Calculated properties

## wurtzite-stannite MgCu2SiSe4
DFT (r2SCAN) results
V/N: 22.0 Å^3/atom
experiment: volume 21.98 Å³/atom (293 K, diffraction)

## Nb2TiC2 (space group C2/c)
DFT (r2SCAN) results
V/N: 12.9 Å^3/atom

## CeTi2O5 (space group Pmmn)
hybrid DFT (HSE06) results
V/N: 13.6 Å^3/atom

## Hf6CN (space group P-31c)
DFT (r2SCAN) results
V/N: 17.7 Å^3/atom

## ErPdSb (space group F-43m)
DFT (r2SCAN) results
V/N: 23.1 Å^3/atom

## Rh2Ni (space group Immm)
DFT (r2SCAN) results
V/N: 12.8 Å^3/atom

## Lu23Sr12SbO48 (space group Cm)
DFT (r2SCAN) results
V/N: 14.2 Å^3/atom

## CuGeAs2 (space group I-42d)
DFT (r2SCAN) results
V/N: 21.3 Å^3/atom

## CrBa16Ge16Si15 (space group R3)
DFT (r2SCAN) results
V/N: 26.8 Å^3/atom

## MgZrO3 (space group R3c)
DFT (r2SCAN) results
V/N: 11.5 Å^3/atom

## Co2FeTb2 (space group Immm)
DFT (r2SCAN) results
V/N: 18.0 Å^3/atom

## Pb2GeTeSe2 (space group P3m1)
r2SCAN+rVV10 results
V/N: 28.5 Å^3/atom

## Pb2PtZr6 (space group P-62m)
r2SCAN+rVV10 results
V/N: 22.4 Å^3/atom

## BiAl2As (space group I-42d)
r2SCAN+rVV10 results
V/N: 26.8 Å^3/atom

## RuSn11Ba4O16 (space group P1)
HSEsol results
V/N: 18.6 Å^3/atom

## Al5Mn2Sc (space group I4/mmm)
DFT (r2SCAN) results
V/N: 15.4 Å^3/atom